Calculated properties

Sb3Te2S (P-3m1) by r²SCAN+rVV10 → magnetization M 0.00 μB/atom
Ag2Zn2Mo3O12 (P1) by HSE06 → electronic contribution to the dielectric constant 3.58, lowest Γ-point optical vibrational wavenumber 20 cm-1, wavenumber of the highest vibrational mode at the Brillouin zone center with TO–LO splitting 987 cm-1
Dy2Tl (Pmmn) by r2SCAN → mean atomic volume 27.8 Å^3/atom; vs measured: Dy2Tl (P63/mmc): volume = 26.98 Å³/atom (diffraction)
(116) Al2Pd5Gd surface (I4/mmm) by r2SCAN → surface energy 1.61 J/m²
Ni7Ga (Fm-3m) by r2SCAN → mean atomic volume 10.8 Å^3/atom
(112) BeCu2SiTe4 surface (I-42m) by r2SCAN (remark: may be polar) → surface energy 0.45 J/m²
Ni7Ti6 (R-3m) by r2SCAN → K_0 179 GPa
Ti3CoS6 (R-3) by r2SCAN (remark: the magnetic order is undecided) → magnetization M 0.00 μB/atom; vs measured: Ti3CoS6 (phase not stated): saturation moment per atom = 0.05 μB (saturation moment, per intercalated metal atom)
Cu4La3As4O2 (I4/mmm) by r2SCAN → mass density 7.05 g/cm³, decomposition energy (negative if stable) -14 meV atom⁻¹, cohesive energy (E_coh) 4.94 eV per atom, density of states at the Fermi level 0.23 per eV per atom
AlMoFe2 (Fm-3m) by r²SCAN+DMFT at 600 K with a fixed double counting, paramagnetic, from the conductivity under 0.5 eV → DMFT plasma frequency from the optical conductivity below 0.5 eV 3.43 eV
Zn4Sn2O10 (Imm2) by r2SCAN → mean atomic volume 15.8 Å^3/atom
CdGa10O16 (R3m) by Boltzmann equation in the hybrid HSE06 → relative weight of the Wigner coherence term in κ_lat at 300 K (BTE with the HSE06 hybrid functional) 11.66 %, ratio of maximum to minimum directional lattice thermal conductivity at 300 K from the Boltzmann transport equation with HSE06 1.32, HSE06 Boltzmann-transport lattice thermal conductivity κ_l along the poorest-conducting direction at 300 K 6.18 W/mK, HSE06-BTE average phonon linewidth normalized by frequency at 300 K 2.21 %, Tr(κ_ph)/3 at 300 K at the HSE06 level 6.8 W/mK
karrooite (Ti2MgO5) by Boltzmann equation in the hybrid HSE06 → relative weight of the Wigner coherence term in κ_lat at 300 K (BTE with the HSE06 hybrid functional) 7.63 %, ratio of maximum to minimum directional lattice thermal conductivity at 300 K from the Boltzmann transport equation with HSE06 1.20, HSE06 Boltzmann-transport lattice thermal conductivity κ_l along the poorest-conducting direction at 300 K 9.15 W/mK, average frequency-normalised phonon broadening at 300 K at the HSE06 level 2.9 %, Tr(κ_ph)/3 at 300 K at the HSE06 level 9.93 W/mK
Hg2ZnTe3 (Imm2) by HSE06 → computed direct band gap 0.61 eV
CoDy2BaO5 (Immm) by harmonic phonons (r²SCAN+U, with PBEsol+U's Born charges) → softest zone-centre optic mode frequency (r²SCAN+U, negative when imaginary) -48 cm-1, highest zone-centre mode frequency from r²SCAN+U, neglecting LO–TO splitting 790 cm-1, r2SCAN+U frequency of the lowest cell-doubling zone-boundary phonon (imaginary modes listed as negative) 14 cm-1, r2SCAN+U most negative phonon frequency (0 if no imaginary modes) -48 cm-1, upper limit of the r²SCAN+U phonon spectrum 823 cm-1
VMgO3 (P-1) by r²SCAN+U → mean atomic volume 10.0 Å^3/atom; vs measured: VMgO3 (Cmmm): volume = 13.88 Å³/atom (diffraction)
PbAl2O7B2 (R32) by r²SCAN, harmonic → r2SCAN wavenumber of the lowest Γ-point optical phonon (negative when imaginary) 34 cm-1, ω_max(Γ) (r2SCAN, no LO-TO splitting) 1282 cm-1, r2SCAN frequency of the softest cell-doubling mode (imaginary shown as negative) 14 cm-1, most negative vibrational frequency with the r2SCAN meta-GGA (0 if all frequencies are real) 0 cm-1, maximum phonon frequency (r2SCAN) 1391 cm-1, ⟨ω_ph⟩ (r2SCAN) 526 cm-1
(111) Al4Co2Mn surface (P4/mmm) by r2SCAN → work function φ 4.21 eV
SrAl2O4 (P21) by r2SCAN → K_0 87 GPa
BeAg2SiTe4 (I-4) by HSE06 with spin-orbit coupling where it matters, at 300 K → conduction-band DOS effective mass from HSE06 0.58 m0
(110) AlGaMgTe4 surface (I-4) by r2SCAN → surface energy 0.43 J/m²
WVTa (Imma) by Ziman's formula (on r²SCAN's electron-phonon coupling, with PBEsol's spin-orbit correction) → r2SCAN phonon-limited temperature coefficient of resistivity α at 300 K with any correction for spin-orbit coupling 0.388 % per K
CdBaS2 (Pnma) by r2SCAN → mean atomic volume 27.3 Å^3/atom; vs measured: volume = 26.38 Å³/atom (diffraction)
Sc5Ga2Bi2 (Cmce) by r²SCAN+rVV10 (remark: the magnetic order is undecided) → magnetization M 0.10 μB/atom
In2Ba2O5 (Ima2) by r2SCAN → highest piezoelectric coupling k² for thickness-longitudinal vibration 0.8 %, largest d_33 over all crystal orientations 5.1 pC/N, maximum longitudinal piezoelectric stress coefficient 0.41 C/m², maximum effective transverse piezoelectric coefficient e31,f 0.73 C/m², maximum longitudinal piezoelectric voltage coefficient 37.5 mV m/N, highest thin-film figure of merit for energy harvesting (e31,f²/ε) 3.5 GPa
HgBa2O3 (R-3m) by HSE06 → computed direct band gap 3.56 eV, computed fundamental gap including spin–orbit effects 3.48 eV, mass density 6.39 g/cm³, decomposition energy (negative if stable) 10 meV atom⁻¹
LaSiTe3 (P2_1/c) by HSE06 → computed band gap E_g 2.08 eV
AlCuP2Se6 (R3) by r²SCAN+rVV10 → largest principal value of the r2SCAN BTE lattice thermal conductivity tensor at 300 K 2.74 W/mK
ZnCu2SiSeS3 (P1) by r²SCAN+rVV10 → magnetization M 0.00 μB/atom
MgHgZn2S4 (I-42m), (102) surface by r²SCAN+rVV10 → ionization potential (IP) 6.33 eV
FeMoTa4 (P4/mmm) by r²SCAN, from the optical spectrum → conduction-electron plasma energy 5.05 eV
SrHfB2O6 (R-3) by G0W0 with the Bethe-Salpeter equation (from r²SCAN) → lowest direct exciton energy (G0W0+BSE) 7.04 eV, computed E_b of the optical-gap exciton 1.20 eV